According to PBEsol, tetragonal HfTa2O6 in No. 139 has a computed VBM–CBM gap of 0.00 eV. At the HSE06@PBE level, zincite (ZnO) (ε_[1-100] = -1%, uniaxial) shows a computed VBM–CBM gap of 2.66 eV. Measurements on unstrained ZnO (P63mc) find a band gap of 3.4 eV. According to PBEsol, Mn2BiBr in R3m (remark: doubtful: it includes the strain energy of another functional's geometry) has a ΔHf of 0.14 eV per atom. According to PBEsol, trigonal CoPd2Si6 in No. 164 has an electronic DOS in a window of about ±0.2 eV centered on the Fermi energy of 0.195 states/eV per atom. At the optB88-vdW level, hexagonal Pt2Si in No. 189 (at a pressure of 5 GPa) shows an electronic DOS in a window of about ±0.2 eV centered on the Fermi energy of 0.213 states/eV per atom. According to PBE+D3(BJ), hexagonal AlBNAs in No. 187 (ε_[11-20] = -1%, uniaxial) has a volume per atom of 14.8 A^3/atom. According to PBE+U, monoclinic Li4TiCrO6 in No. 5 has a volume per atom of 8.9 A^3/atom. At the PBE level, Co3Ni2Si10 in Immm shows a ΔHf of -0.46 eV per atom. At the PET-OMat-S (machine-learned potential) level, cubic TaZn2 in No. 227 (ε_[111] = +0.5%, uniaxial) shows a strain energy of 0.260 meV/atom and an axial stress under uniaxial loading (tensile positive) of 1.082 GPa. According to PBE, rhombohedral CrFeO3 in No. 155 has a net spin moment of 0.00 μB per atom. According to MACE-MPA-0 (machine-learned potential), tetragonal ordered BaNb0.5Ta0.5O3 in No. 123 has a lowest optical-branch frequency at the BZ center (negative for an imaginary mode) of 78.04 cm⁻¹. According to PBEsol, TaNbO5 in C2/m (at 6 GPa) has a longest O–X distance (X = first-shell neighbor) of 2.143 angstrom and a volume change of -2.777 %.